Calculated properties

| Compound | Symmetry | System | Method | Result | experiment |
|---|---|---|---|---|---|
| Ba3 O7 Sn2 | I4/mmm | - | MACE-MPA-0+D3(BJ) (machine-learned potential) | bulk modulus K 118 GPa | - |
| Nb6AlSiC4 | P-6m2 | - | PET-MAD-S 1.6 (machine-learned potential) | bulk modulus K 201 GPa | - |
| ThCr2Si2-type BaCo₂As₂ | I4/mmm | - | PBE | volumetric mass density 6.775 g/cm^3; mean nearest-neighbour distance 2.545 Å; lattice constant a 3.973 Å; unit-cell parameter c 12.58 Å; mean distance d_avg of the 4 nearest atoms from the Co site 2.330 Å | a = 3.954, c = 12.652 Å (powder X-ray diffraction) |
| stannic sulfide (SnS₂) | Fd3̄m | biaxially strained by +0.75% in the (001) plane | PBE | volumetric mass density 4.110 g/cm^3; mean nearest-neighbour distance 2.596 Å; smallest first-neighbour distance of tin 2.596 Å; longest Sn–X distance (X = first-shell neighbor) 2.610 Å; lattice strain perpendicular to the (001) planes -0.679 % | unstrained SnS2 (P-3m1): density 4.5 g/cm³ (288 to 298 K) |
| Al3 Co1 Ni1 Ru1 | P4mm | in the RuIrNiAl₃ lattice | PBE | N(E) within ~0.2 eV of E_F 0.430 states/eV per atom; electron spin polarization in an energy window around E_F 8.79 %; maximum atom-resolved spin moment 0.182 Bohr magnetons; Drude ħω_p (rms average over x, y and z) 3.942 eV; bare in-plane plasma frequency ω_p,ab 4.252 eV; Drude plasma energy ħω_p along the c axis 3.236 eV | - |
| Ca2 I1 N1 | R3̄m | uniaxial strain ε = -2% along [112̄0] | CHGNet 0.3.0 (machine-learned potential) | volume 23.4 A^3/atom | - |
| Ga2AlN3 | P-3m1 | at 3 GPa | PBE | lowest q = 0 optical phonon frequency ν_opt (minus sign if imaginary) 136.8 1/cm | - |
| α-bismuth iron oxide | - | - | HSE06 | theoretical energy gap 3.27 eV | - |